Computed values

rocksalt lanthanum nitride in Fm-3m, cubic by MACE-MPA-0 (a learned potential that was trained on PBE), at its own relaxed structure and not DFT's -> volume per atom 18.6 Å^3/atom [experiment: volume = 18.30 Å³/atom (diffraction)]
AgBiP2Se6 in R-3, rhombohedral by revPBE+D3 -> lattice parameter a 6.601 Å, c 37.893 Å [experiment: a = 6.652, c = 39.615 Å (single crystal, 298 K, single-crystal X-ray diffraction)]
Mn3Sn in P63/mmc, hexagonal by PBEsol -> rigidity modulus μ of the isotropic aggregate 65.3 GPa, polycrystalline Young's modulus E 173 GPa, orientation-averaged Poisson's ratio 0.327, second-order elastic constant C11 293 GPa, second-order elastic constant C12 120 GPa, second-order elastic constant C13 89.8 GPa [experiment: C13 = 18.1 GPa (hexagonal kagome, antiferromagnetic, single crystal, 300 K, resonant ultrasound spectroscopy)]
cobalt dibromide in P-3m1, trigonal by revPBE+D3 (remark: D3 may have made this false) -> heat of formation -0.32 eV/atom [experiment: formation enthalpy = -220.9 kJ/mol (C6, 298 K)]
gamma-tin(IV) nitride by r2SCAN, corrected for spin-orbit coupling -> heat of formation 0.09 eV/atom
rock-salt TiN in Fm-3m by revPBE+D3 (remark: the same as without the splitting, since it is a metal in revPBE+D3) -> highest phonon frequency as q → 0 including the nonanalytic term 556 1/cm
Nb2AlC MAX phase in P63/mmc by r2SCANh -> second-order elastic constant C33 316 GPa, second-order elastic constant C44 150 GPa, second-order elastic constant C66 104 GPa
Hg3Te4Tl2 in C2/c, monoclinic by rev-vdW-DF2 -> heat of formation -0.16 eV/atom
CoGa3 in P42/mnm, tetragonal by HSE06+D3 -> total magnetic moment per atom 0.00 Bohr magnetons per atom
NaCl-type thorium monocarbide by r2SCAN+D4 -> lattice parameter a 5.350 Å [experiment: a = 5.338 Å (NaCl type)]
zirconium(IV) chloride in P2/c, monoclinic by revPBE (remark: it relaxed far from the starting structure) -> lattice parameter a 8.006 Å, b-axis lattice constant 9.590 Å, c 6.471 Å, crystallographic angle β 100.16 degrees [experiment: a = 6.361, b = 7.407, c = 6.256 Å (X-ray diffraction, on the paper's own axes)]
gallium(III) bromide in P21/c, monoclinic by BLYP (remark: it relaxed far from the starting structure) -> heat of formation -0.89 eV/atom [experiment: GaBr3 (phase not stated): formation enthalpy = -92.4 kcal/mol (298 K)]
BiO(IO3) in Pca21, on the r2SCAN+rVV10 structure by an optimally tuned hybrid with spin-orbit coupling -> theoretical Eg^dir 3.94 eV
tungsten tetrachloride in C2/m, monoclinic by r2SCANh -> theoretical Eg^dir 1.23 eV
CsCl-type cesium iodide by vdW-DF-cx (remark: without LO-TO splitting) -> highest Γ-point phonon frequency 63 1/cm [experiment: highest zone-centre phonon = 63.71 cm⁻¹ (measured phonon dispersion)]
strontium thiogallate in Fddd, orthorhombic by r2SCAN+D3 -> theoretical Eg 3.26 eV [experiment: band gap = 4.4 eV (orthorhombic)]